DFT results

Calculations on HfZr2Pt4As4 [I-42m] with DFT (PBEsol) (remark: doubtful: the gap is so narrow that the bands may be inverted) yield an electron band mass of 0.10 m_0.
Calculations on Ta3MoN2 [P3m1] with DFT (PBEsol) yield a density of electronic states g(E) within roughly 0.4 eV on either side of the Fermi level of 0.503 states/eV per atom.
Calculations on MgHg2WN4 [I-42m] with WC yield a calculated direct band gap of 1.280 eV.
With revPBE0, we obtain for ordered Ca3Sn0.5Si0.5O [#123] (P4/mmm-type order, 67% pairs of dissimilar atoms) a calculated bandgap of 0.95 eV.
Calculations on Ag1 C4 P3 [#46] with r²SCAN+D3(BJ) yield a cell volume per atom of 20.0 Å3/atom.
With rVV10, we obtain for GeI3F [Pnma] (at 4.5 GPa) a hole effective mass (harmonic mean over directions) of 0.632 m_0.
With r2SCAN meta-GGA, we obtain for S1 Se1 Zr1 [#115] (uniaxially strained by +0.5% along [100]) a cell volume per atom of 25.3 Å3/atom.
With Buckingham (force field), we obtain for anatase (titanium dioxide) (biaxially strained by +1% in the (001) plane) a cell volume per atom of 11.5 Å3/atom. In experiments on unstrained TiO2 (I41/amd), the volume is 11.35 Å³/atom (298 K, diffraction).
With PET-OMat-S (machine-learned potential), we obtain for Al1 Cu4 Sc5 [#123] (remark: without LO-TO splitting) a highest Γ-point phonon frequency of 275 1/cm.
With DFT (PBEsol), we obtain for Co2 Pd7 [#162] a net magnetization of 0.72 μB per atom.
Calculations on Ba3 Ga1 In2 Mg3 [#189] with DFT (PBEsol) (remark: doubtful) yield a density of electronic states g(E) within roughly 0.2 eV on either side of the Fermi level of 0.884 states/eV per atom.
Calculations on lonsdaleite (carbon) [#194] with DFT-LDA (remark: doubtful: it includes the strain energy of another functional's geometry) yield an energy difference ΔE with respect to the C2/m phase of -203.9 meV/atom.
Calculations on C1 Ge3 Si2 [#8] (at 12 gigapascals) with DFT (PBEsol) yield a density of electronic states g(E) within roughly 0.2 eV on either side of the Fermi level of 0.114 states/eV per atom.
Calculations on Cu1 In1 O6 Sn2 [#146] (uniaxially strained by -1.5% along [0001]) with DFT (PBEsol) yield a density of electronic states g(E) within roughly 0.2 eV on either side of the Fermi level of 0.728 states/eV per atom, a strain-induced change in total energy of 1.092 meV/atom and a longitudinal stress in uniaxial tension (+) or compression (−) of -1.590 GPa.
Calculations on Cs1 I5 Zn2 [#5] with HSE12+SOC yield a cell volume per atom of 44.7 Å3/atom.
With WC, we obtain for bcc nickel a density of electronic states g(E) within roughly 0.2 eV on either side of the Fermi level of 1.811 states/eV per atom, an average v_F of 2.559 10⁵ m/s, a spin polarisation of the electronic states near the Fermi level of -51.98 % and a maximum atom-resolved spin moment of 0.525 μ_B. Measurements on Ni (fcc, Fm-3m) find an ordered moment of 0.6 μB (for Ni, 0 K, neutron diffraction).
Calculations on C18H12 [#15] (at 1 gigapascals) with r²SCAN+D3(BJ) yield a calculated direct band gap of 2.518 eV. As measured, C18H12 (C2/c) at ambient pressure has an optical gap of 3.3 eV (20 K, transmission EELS).
Calculations on Ge1 Mg3 Sc2 [#6] (in the unit cell of Sc2Pb3Ge) with HISS yield a calculated bandgap of 0.00 eV.
With B3LYP, we obtain for C6H23N3NiO7Se [#2] a net magnetization of 0.05 μB per atom.
With vdW-DF-C09, we obtain for Co3 In3 Pd2 [#189] (in the unit cell of Pd2Au3In3) a spin polarisation of the electronic states near the Fermi level of -69.97 % and a maximum atom-resolved spin moment of 1.675 μ_B.
Calculations on As2 Au1 K5 [#166] with r2SCAN meta-GGA yield a cell volume per atom of 31.7 Å3/atom. When As2 Au1 K5 (P63/mmc) is measured, the volume is 34.15 Å³/atom (diffraction).
Calculations on Co1 In8 La2 [#123] with r2SCAN meta-GGA yield a density of electronic states g(E) within roughly 0.4 eV on either side of the Fermi level of 0.447 states/eV per atom, a VRH shear modulus G of 36.13 GPa, a Hill-averaged Young's modulus of 91.01 GPa, a C11 of 113.2 GPa, a C12 of 38.19 GPa and a C13 of 38.26 GPa.
With PET-MAD-S 1.6 (machine-learned potential), we obtain for Ag1 Ir1 La1 [#74] a VRH shear modulus G of 22.49 GPa, a Hill-averaged Young's modulus of 63.12 GPa, a Voigt-Reuss-Hill Poisson ratio ν_VRH of 0.403, a polycrystalline longitudinal elastic wave velocity v_l of 3.412 km/s, a polycrystalline transverse sound velocity of 1.376 km/s and a Debye temperature Θ_D from the average sound velocity of 169.6 K.
Calculations on Mg3ErTe4 [Cmmm] with DFT (PBEsol) yield a crystallographic density D_x of 5.734 g/cc, a mean nearest-neighbor separation of 2.969 angstrom, a cell length a of 8.496 angstrom, a unit-cell edge length b of 12.04 angstrom, a c-axis lattice parameter of 4.250 angstrom and an average nearest-neighbor distance at the 6-coordinate Er site of 3.077 angstrom.
Calculations on C4H6O2S2 [#2] (at 4.5 gigapascals) with HSE06+D3 yield a cell volume per atom of 8.8 Å3/atom. Experimentally, C4H6O2S2 (P-1) at ambient pressure has a volume of 10.92 Å³/atom (153 K, diffraction).
With DFT (PBEsol), we obtain for Al1 N2 Nb3 [#194] a lowest zone-center optical phonon frequency (negative if imaginary) of 58.54 1/cm.
With sX-LDA, we obtain for Cu1 F6 La1 [#148] a maximum atom-resolved spin moment of 1.385 μ_B.
Calculations on Zr7PtSi8 [Cm] with HSEsol yield a calculated bandgap of 0.00 eV.
With r2SCAN meta-GGA, we obtain for Hf4NiPd7Zn4 [P-43m] a cell volume per atom of 15.8 Å3/atom.
Calculations on C26H18Se2 [#2] (at 2 gigapascals) with HSE06+D3 yield a maximum first-shell bond length around hydrogen of 1.083 angstrom and a volumetric strain of -12.14 %.
Calculations on MgMn4S3Se2 [R3m] (on the lattice of MgCd4S3Se2) with DFT (PBEsol) yield a net magnetization of 2.00 μB per atom.
Calculations on In1 Si1 Zr6 [#187] with DFT (PBEsol) yield a ΔH_f of -0.34 eV/atom.